| crystal | space group | case | functional | remark | result | measured |
|---|---|---|---|---|---|---|
| BiSbSe3 | No. 8 | - | r2SCAN+D3(BJ) | - | volume 28 Å³ per atom | - |
| ZrMoCS | No. 156 | ordered P3m1 structure with 50% unlike-atom pairs | PET-MAD-S 1.6 (machine-learned potential) | - | bulk modulus 173 GPa | - |
| TaVB2 | No. 166 | constrained to the TaVC2 lattice | PBEsol | - | density of states within about 0.2 eV of the Fermi level 0.231 states/eV per atom; mean Fermi velocity 4.998 10⁵ m/s | - |
| K2TaNbO6 | No. 99 | +2% (001) biaxial strain | PBE | - | volume 13 Å³ per atom | - |
| ScBN2 | No. 38 | - | r2SCAN+rVV10 | - | density of states within about 0.2 eV of the Fermi level 0.052 states/eV per atom | - |
| YLuSi2O7 | No. 12 | - | PBEsol | - | hole mass (harmonic mean over directions) 2.679 m_e; energy relative to the C2 order 0.161 meV/atom | - |
| NiCu4 | No. 12 | -1.5% (001) biaxial strain | PBE | - | density of states within about 0.2 eV of the Fermi level 0.467 states/eV per atom; energy relative to the unstrained cell 3.495 meV/atom; mean in-plane stress, positive in tension -3.175 GPa | - |
| SrHgF3 | R3c | - | PET-MAD-S 1.6 (machine-learned potential) | - | volume 19 Å³ per atom | - |
| VNbCSi | No. 160 | - | r²SCAN | - | calculated band gap 0.0 eV | - |
| CdZnTe2 | Cm | +1.5% biaxial strain in the (001) plane | PBEsol | - | mean electron effective mass 0.07 electron masses | - |
| Ca2SnO4 | Pbam | on the lattice of Ca2PbO4 | PBE | doubtful | hole mass (harmonic mean over directions) 2.097 m_e | - |
| Sb4TeSe | P-3m1 | +1.5% uniaxial strain along [0001] | PET-OMat-S (machine-learned potential) | - | energy relative to the unstrained cell 0.713 meV/atom; uniaxial stress, positive in tension 0.500 GPa | - |
| Zr2TaC3 | No. 164 | - | r2SCAN+rVV10 | doubtful: it includes the strain energy of another functional's geometry | formation energy -1.0 eV per atom | - |
| rutile-type SiO2 | - | 6 GPa | PBE | - | volume 8 Å³ per atom | SiO2 (P42/mnm) at ambient pressure: volume 7.77 Å³/atom (300 K, diffraction) |
| KLaTi2O6 | P4/mmm | - | PBE | doubtful | mean electron effective mass 0.64 electron masses | - |
| YGaN2 | No. 141 | - | LDA | - | mean electron effective mass 0.41 electron masses | - |
| CoNi4Si10 | R-3m | -3% uniaxial strain along [0001] | PBE | - | volume 13 Å³ per atom | - |
| Pb2LaTaO6 | Pmm2 | - | PBEsol | - | calculated smallest direct gap 1.982 eV | - |
| Zr3NbTi4Si8 | No. 25 | +2.4% (010) biaxial strain, out-of-plane dimension fixed | PBE | - | mean distance to the nearest neighbour 2.677 Å; shortest distance from Ti to its first shell of neighbours 2.626 Å; longest distance from Ti to its first shell of neighbours 3.069 Å | - |
| CdI2 | - | sheet | PBEsol | without LO-TO splitting | highest zone-center phonon frequency 171 cm⁻¹ | - |
| BaHg2PAs | No. 99 | constrained to the BaSn2PAs lattice | HSE06 | - | calculated band gap 0.0 eV | - |
| Cd8S5Se3 | No. 156 | - | vdW-DF-cx | doubtful: it includes the strain energy of another functional's geometry | formation energy -0.6 eV per atom | - |
| Pb5SSe2Te2 | No. 160 | +2.4% (0001) biaxial strain | PBEsol | doubtful: the gap is so narrow that the bands may be inverted | mean electron effective mass 0.12 electron masses | - |
| AgGaSi | F-43m | - | r²SCAN | - | density of states within about 0.2 eV of the Fermi level 0.247 states/eV per atom; mean Fermi velocity 9.376 10⁵ m/s | - |